DFT results

When MoN (P63mc) is measured, the shear modulus is 190 GPa (ultrasonic sound velocities). With PET-OMat-S (machine-learned potential), we obtain for B1-MoN in Fm-3m (remark: doubtful: the cell is unstable against strain in DFT) a G_Hill of 63.07 GPa, a modulus of elasticity (Hill average) of 176.8 GPa, a Poisson's ratio (Voigt–Reuss–Hill average) of 0.402, a longitudinal sound speed in the polycrystalline material of 6.561 km/s, a polycrystalline transverse sound velocity of 2.657 km/s and an elastic Debye temperature θD of 412.8 K. Calculations on monoclinic In₄Ga₂P₅As in No. 6 with PET-OMAD-S (machine-learned potential) yield a G_Hill of 32.21 GPa and a modulus of elasticity (Hill average) of 83.15 GPa. Calculations on tetragonal Al₂NP in No. 115 (lattice parameters set to Ga₂NP values) with PBE+D3(BJ) yield a G_Hill of 64.93 GPa, a modulus of elasticity (Hill average) of 158.3 GPa, an elastic modulus C11 of 180.8 GPa, an elastic modulus C12 of 35.89 GPa, an elastic modulus C13 of 67.59 GPa and an elastic modulus C33 of 140.8 GPa. Calculations on hexagonal Ti₃Co₃Ge₂Si in No. 174 with SevenNet-0 (machine-learned potential) yield a G_Hill of 49.04 GPa, a modulus of elasticity (Hill average) of 134.2 GPa, an elastic modulus C11 of 215.2 GPa, an elastic modulus C12 of 130.2 GPa, an elastic modulus C13 of 152.1 GPa and an elastic modulus C33 of 241.7 GPa. As measured, InAs (F-43m) has a shear modulus of 28 GPa and a Young's modulus of 74 GPa. Calculations on wurtzite InAs in No. 186 with DFT-PBE (remark: doubtful) yield a G_Hill of 24.27 GPa, a modulus of elasticity (Hill average) of 62.51 GPa, an elastic modulus C11 of 83.69 GPa, an elastic modulus C12 of 37.35 GPa, an elastic modulus C13 of 25.09 GPa and an elastic modulus C33 of 99.14 GPa. Experimentally, ZrSiO4 (zircon, I41/amd) has a shear modulus of 109 GPa (single crystal, 298 K, isotropic average, nonmetamict) and a Young's modulus of 195 GPa (ceramic, 298 K, monolithic, average of four samples, flexure load-deflection). With PBE+U, we obtain for cubic ZrSiO₄ in No. 216 a G_Hill of 20.20 GPa, a modulus of elasticity (Hill average) of 56.88 GPa, an elastic modulus C11 of 120.5 GPa, an elastic modulus C12 of 93.85 GPa and an elastic modulus C44 of 26.70 GPa. Measurements on unstrained GaP (zincblende, F-43m) find a shear modulus of 58 GPa (isotropic polycrystal average) and a Young's modulus of 142.9 GPa (isotropic polycrystal average). With LAK, we obtain for GaP (lattice parameters set to InP values) a G_Hill of 37.88 GPa, a modulus of elasticity (Hill average) of 76.84 GPa, an elastic modulus C11 of 77.69 GPa, an elastic modulus C12 of 0.72 GPa and an elastic modulus C44 of 37.47 GPa. Calculations on rhombohedral ordered Ga₀.₅Al₀.₁₂₅In₀.₃₇₅As in No. 160 with DFT (LDA) (remark: doubtful: the k-mesh, or the interpolation on it, may be too coarse) yield a G_Hill of 31.70 GPa, a modulus of elasticity (Hill average) of 81.42 GPa, an elastic modulus C11 of 110.3 GPa, an elastic modulus C12 of 43.95 GPa, an elastic modulus C13 of 36.90 GPa and an elastic modulus C33 of 110.5 GPa. Calculations on rhombohedral PbZnSeTe in No. 160 with PET-OMAD-S (machine-learned potential) yield a G_Hill of 20.22 GPa, a modulus of elasticity (Hill average) of 53.92 GPa, an elastic modulus C11 of 76.44 GPa, an elastic modulus C12 of 46.16 GPa, an elastic modulus C13 of 37.54 GPa and an elastic modulus C33 of 88.88 GPa. Calculations on rhombohedral CrZr₃N₄ in No. 166 with MACE-MPA-0 (machine-learned potential) yield a G_Hill of 115.4 GPa, a modulus of elasticity (Hill average) of 295.9 GPa, an elastic modulus C11 of 393.1 GPa, an elastic modulus C12 of 155.8 GPa, an elastic modulus C13 of 152.5 GPa and an elastic modulus C33 of 335.7 GPa. Calculations on orthorhombic KBiHf₂O₆ in No. 38 with SevenNet-0 (machine-learned potential) yield a G_Hill of 61.91 GPa, a modulus of elasticity (Hill average) of 160.8 GPa, a Poisson's ratio (Voigt–Reuss–Hill average) of 0.298, a longitudinal sound speed in the polycrystalline material of 5.168 km/s, a polycrystalline transverse sound velocity of 2.772 km/s and an elastic Debye temperature θD of 378.4 K. Calculations on CoCuAl2 in P4/mmm with SevenNet-0 (machine-learned potential) yield a G_Hill of 35.04 GPa, a modulus of elasticity (Hill average) of 96.25 GPa, an elastic modulus C11 of 169.6 GPa, an elastic modulus C12 of 114.4 GPa, an elastic modulus C13 of 111.1 GPa and an elastic modulus C33 of 139.7 GPa. When CdSnAs2 (I-42d) is measured, the Young's modulus is 75 GPa and the transverse speed of sound is 2.06 km/s. With PBE+D3(BJ), we obtain for CdSnAs2 in P-4m2 a G_Hill of 20.68 GPa, a modulus of elasticity (Hill average) of 54.79 GPa, an energy relative to the I4̄2d phase of 24.69 meV atom⁻¹, a Poisson's ratio (Voigt–Reuss–Hill average) of 0.325, a longitudinal sound speed in the polycrystalline material of 3.798 km/s and a polycrystalline transverse sound velocity of 1.935 km/s. With MACE-MPA-0 (machine-learned potential), we obtain for trigonal Nb₃TaC₃Si in No. 156 a G_Hill of 124.7 GPa, a modulus of elasticity (Hill average) of 322.4 GPa, an elastic modulus C11 of 424.7 GPa, an elastic modulus C12 of 176.4 GPa, an elastic modulus C13 of 199.4 GPa and an elastic modulus C33 of 334.8 GPa. In the lab, PbTiO3 (Pm-3m) shows a C11 of 234 GPa (cubic paraelectric, 783 K) and a C44 of 62 GPa (cubic paraelectric, 783 K). In the lab, PbTiO3 (P4mm) shows a Young's modulus of 81 GPa (298 K). With DFT-PBEsol, we obtain for cubic perovskite PbTiO₃ a G_Hill of 100.3 GPa, a modulus of elasticity (Hill average) of 256.6 GPa, an elastic modulus C11 of 327.1 GPa, an elastic modulus C12 of 126.6 GPa and an elastic modulus C44 of 100.4 GPa. With PET-OMat-S (machine-learned potential), we obtain for trigonal In₄YSc₃N₈ in No. 156 a G_Hill of 42.15 GPa, a modulus of elasticity (Hill average) of 113.2 GPa, an elastic modulus C11 of 196.5 GPa, an elastic modulus C12 of 101.1 GPa, an elastic modulus C13 of 92.96 GPa and an elastic modulus C33 of 137.1 GPa. Calculations on orthorhombic Nb₃VO₈ in No. 65 with PET-OMat-S (machine-learned potential) yield a G_Hill of 79.51 GPa, a modulus of elasticity (Hill average) of 208.3 GPa, a Poisson's ratio (Voigt–Reuss–Hill average) of 0.310, a longitudinal sound speed in the polycrystalline material of 7.422 km/s, a polycrystalline transverse sound velocity of 3.895 km/s and an elastic Debye temperature θD of 565.1 K. With DFT-PBEsol, we obtain for tetragonal ordered Ga₀.₅Al₀.₅As in No. 115 a G_Hill of 41.27 GPa and a modulus of elasticity (Hill average) of 103.7 GPa. Calculations on tetragonal La₂RuAlO₆ in No. 123 with PET-OMat-S (machine-learned potential) yield a G_Hill of 59.49 GPa, a modulus of elasticity (Hill average) of 161.2 GPa, an elastic modulus C11 of 314.4 GPa, an elastic modulus C12 of 157.7 GPa, an elastic modulus C13 of 91.22 GPa and an elastic modulus C33 of 361.0 GPa. Calculations on Cs2SnGeCl6 in P4/mmm with PET-MAD-S 1.6 (machine-learned potential) yield a G_Hill of 12.71 GPa, a modulus of elasticity (Hill average) of 32.84 GPa, an elastic modulus C11 of 54.14 GPa, an elastic modulus C12 of 12.16 GPa, an elastic modulus C13 of 11.65 GPa and an elastic modulus C33 of 57.76 GPa. With DFT-PBEsol, we obtain for monoclinic ordered SnSe₀.₂₅S₀.₂₅Te₀.₅ in No. 10 a G_Hill of 30.94 GPa, a modulus of elasticity (Hill average) of 77.52 GPa, a Poisson's ratio (Voigt–Reuss–Hill average) of 0.253, a longitudinal sound speed in the polycrystalline material of 3.864 km/s, a polycrystalline transverse sound velocity of 2.222 km/s and an elastic Debye temperature θD of 242.3 K. With rigid-ion Morse (force field), we obtain for rhombohedral ordered Mg₀.₅Zn₀.₅O in No. 166 a G_Hill of 106.8 GPa, a modulus of elasticity (Hill average) of 267.1 GPa and an energy relative to the Pmn21 phase of -122.7 meV atom⁻¹. In the lab, WS2 (P63/mmc) shows a Young's modulus of 302.4 GPa (monolayer). Calculations on hexagonal WS₂ in No. 194 with PET-MAD-S 1.6+D3(BJ) (machine-learned potential) yield a G_Hill of 45.98 GPa, a modulus of elasticity (Hill average) of 113.4 GPa, an elastic modulus C11 of 262.6 GPa, an elastic modulus C12 of 72.18 GPa, an elastic modulus C13 of 11.78 GPa and an elastic modulus C33 of 69.90 GPa. Calculations on monoclinic W₂MoSi₆ in No. 12 with SevenNet-l3i5 (machine-learned potential) yield a G_Hill of 98.48 GPa and a modulus of elasticity (Hill average) of 256.3 GPa.